Computed values

Crystal, Symmetry, Case, Theory, Remark, Result, experimental value
rock salt yttrium monoantimonide, -, at 4.5 GPa, DFT-PBEsol, -, volume 26.9 Å³ per atom, YSb (Fm-3m) at ambient pressure: volume 29.28 Å³/atom (diffraction)
SrAuBi, P63/mmc, -1% biaxial strain in the (10-10) plane, SevenNet-l3i5 (machine-learned potential), -, volume 30.8 Å³ per atom, unstrained SrAuBi (P63/mmc): volume 28.80 Å³/atom (diffraction)
Si2GeSn, No. 156, -0.75% uniaxial strain along [1-100], DFT-PBEsol, -, lattice constant a 4.025 Å; lattice constant c 6.750 Å; density 4.316 g/cm³; mean distance to the nearest neighbour 2.446 Å; shortest distance from Si to its first shell of neighbours 2.400 Å; longest distance from Si to its first shell of neighbours 2.597 Å, -
Ti6Ni7Ga16, No. 225, -, DFT (LDA), -, density of states within about 0.4 eV of the Fermi level 0.433 states/eV per atom, -
RbLiMgF4, No. 123, at 2 GPa, DFT-PBEsol, doubtful, hole mass (harmonic mean over directions) 3.485 m_e, -
inverse spinel Co2SnO4, No. 74, -, PET-OMat-S (machine-learned potential), not the ground state, volume 12.0 Å³ per atom, -
Sn2WMoSe8, Imm2, -2.4% uniaxial strain along [001], r2SCAN+rVV10, -, computed band gap 0.00 eV, -
Co2AuIn2, No. 156, -, PET-OMat-S (machine-learned potential), -, lowest optical phonon at the zone centre (negative if imaginary) 80.24 cm⁻¹, -
hcp zirconium, -, -, ADP (force field), -, volume 23.1 Å³ per atom, volume 23.28 Å³/atom (diffraction)
NaCl-type ytterbium(II) selenide, -, -, DFT-PBE, -, mean electron effective mass 0.34 electron masses, -
In5Cl9, R-3c, at 6 GPa, HSE06@PBE, -, computed band gap 2.84 eV, -
SrCaRu2O6, No. 38, +1.6% uniaxial strain along [001], DFT-PBEsol, "doubtful: the k-mesh, or the interpolation on it, may be too coarse", net magnetic moment 0.04 μB per atom, -